Simulation summary

Compound & Symmetry & Case & Functional & Remark & Result & experimental value \\
\hline
Al2MnO4 spinel & Fd-3m & biaxially strained by -1.6% in the (001) plane & DFT (PBEsol) & - & net magnetic moment 0.00 μB/atom & - \\
CaHg3 & Pm-3m & - & r²SCAN+rVV10 & - & computed band gap 0.00 eV & CaHg3 (hP8 (Ni3Sn type), P63/mmc): band gap = 0 eV (a metal, no gap) \\
tetragonal AuNiSi4 & P4/mmm & 6 GPa & PBE+SOC & doubtful & density of states within about 0.2 eV of the Fermi level 0.367 states/eV per atom & - \\
tetragonal ZrHfO4 & P-4m2 & +3.38% shear deformation between [110] and [001] & DFT (PBE) & - & mean distance to the nearest neighbour 2.063 Å; shortest distance from Hf to its first shell of neighbours 2.056 Å; longest distance from Hf to its first shell of neighbours 2.077 Å & - \\
Cu2InGaSe4 & Aem2 & - & MACE-MPA-0 (machine-learned potential) & - & volume 24.2 Å³/atom & - \\
orthorhombic Sn2Cd2Ti2Zr & Fmmm & - & DFT (PBE) & - & lattice constant a 5.718 Å; lattice constant b 10.01 Å; lattice constant c 10.15 Å; density 7.429 g/cm³; mean distance to the nearest neighbour 2.882 Å & - \\
tetragonal TaVO4 & I4_1md & - & DFT (PBEsol) & - & volume 10.9 Å³/atom & - \\
In2AlP2Sb & I4mm & - & RPBE & - & density of states within about 0.2 eV of the Fermi level 0.333 states/eV per atom & - \\
orthorhombic Rb3NaH4 & Fmm2 & - & PET-MAD-S 1.6 (machine-learned potential) & - & volume 23.9 Å³/atom & - \\
orthorhombic Si2P2O & Cmc2_1 & - & TPSS & - & mean electron effective mass 0.46 m_e & - \\
rhombohedral V3CrO6 & R3 & - & revPBE & - & density of states within about 0.2 eV of the Fermi level 1.272 states/eV per atom; spin polarisation near the Fermi level 10.77 %; largest spin moment on one atom 1.220 μB & - \\
trigonal PbSi3C3Sn & P3m1 & - & DFT (LDA) & doubtful & density of states within about 0.4 eV of the Fermi level 0.206 states/eV per atom & - \\
orthorhombic Al4GaP5 & Imm2 & - & PBEsol+D3 & doubtful & mean electron effective mass 0.32 m_e & - \\
orthorhombic MoB4 & Immm & - & r²SCAN+rVV10 & doubtful: it includes the strain energy of another functional's geometry & formation energy -0.18 eV/atom & - \\
trigonal Al5InSb6 & P31m & biaxially strained by +1.2% in the (10-10) plane & MACE-MPA-0+D3(BJ) (machine-learned potential) & - & energy relative to the unstrained cell 2.477 meV/atom; mean in-plane stress, positive in tension 1.101 GPa & - \\
Sb2SeTe2 & - & nanosheet, biaxially strained in plane by -3% & DFT (PBEsol) & - & mean distance to the nearest neighbour 2.910 Å; height between the outermost atoms 7.446 Å; shortest distance from Se to its first shell of neighbours 2.777 Å; longest distance from Se to its first shell of neighbours 2.777 Å & - \\
NiO8Cl2 & - & nanosheet, biaxially strained in plane by -0.5% & PBEsol+U & - & largest spin moment on one atom 1.722 μB; energy relative to the unstrained cell 0.153 meV/atom; mean in-plane stress, positive in tension -0.295 N/m & - \\
InAl3Sb2As2 & Amm2 & - & DFT (PBE) & - & formation energy -0.25 eV/atom & - \\
In2SeS & P-3m1 & - & vdW-DF & doubtful: it includes the strain energy of another functional's geometry & formation energy -0.57 eV/atom & - \\
orthorhombic tridymite (SiO2) & C2221 & - & non-SCC DFTB (tight binding) & - & volume 13.9 Å³/atom & volume = 15.08 Å³/atom (diffraction) \\
umangite (Cu3Se2) & - & - & PET-OMat-S (machine-learned potential) & - & volume 17.7 Å³/atom & volume = 17.54 Å³/atom (diffraction) \\
Li2HfTa & Pmm2 & - & DFT (PBEsol) & - & density 8.417 g/cm³; mean distance to the nearest neighbour 2.780 Å; lattice constant a 2.812 Å; lattice constant b 5.332 Å; lattice constant c 4.912 Å; mean distance from the Hf site to its 12 nearest neighbours 2.983 Å & - \\
orthorhombic PdFeB2 & Amm2 & - & DFT (PBE) & - & density of states within about 0.2 eV of the Fermi level 0.393 states/eV per atom; mean Fermi velocity 3.631 10⁵ m/s; spin polarisation near the Fermi level -14.16 %; largest spin moment on one atom 1.527 μB & - \\
trigonal In5BN6 & P31m & - & DFT (PBEsol) & doubtful: it includes the strain energy of another functional's geometry & formation energy -0.22 eV/atom & - \\
hexagonal SiSn & P6_3mc & - & DFT (PBE) & doubtful: it includes the strain energy of another functional's geometry & energy relative to the Pmma structure -0.660 meV/atom & - \\
BiPF10 & P-1 & - & PBE+D3(BJ) & - & lattice constant a 5.161 Å; lattice constant b 5.322 Å; lattice constant c 7.336 Å; density 3.997 g/cm³; mean distance to the nearest neighbour 1.789 Å & - \\
trigonal Ga3InSe2S2 & P3m1 & 6 GPa & PBE+D3(BJ) & - & change in volume -11.90 % & - \\
monoclinic FeCo3 & C2/m & - & EAM (force field) & without LO-TO splitting & highest zone-center phonon frequency 307 cm-1 & - \\
hcp Ru & P63/mmc & - & rev-vdW-DF2 & - & volume 13.8 Å³/atom & volume = 13.55 Å³/atom (diffraction) \\
tetragonal AlInSb2 & P-4m2 & uniaxially strained by -1% along [100] & PBE+D3(BJ) & - & volume 32.0 Å³/atom & - \\
tetragonal Pb4BeSSe4 & I4mm & 3 GPa & rev-vdW-DF2 & - & lattice constant a 4.179 Å; lattice constant c 28.73 Å; density 7.848 g/cm³; mean distance to the nearest neighbour 2.625 Å; shortest distance from Se to its first shell of neighbours 2.233 Å; longest distance from Se to its first shell of neighbours 2.964 Å & - \\
trigonal TiSi3O8 & P3m1 & - & AM05 & - & formation energy -2.78 eV/atom & - \\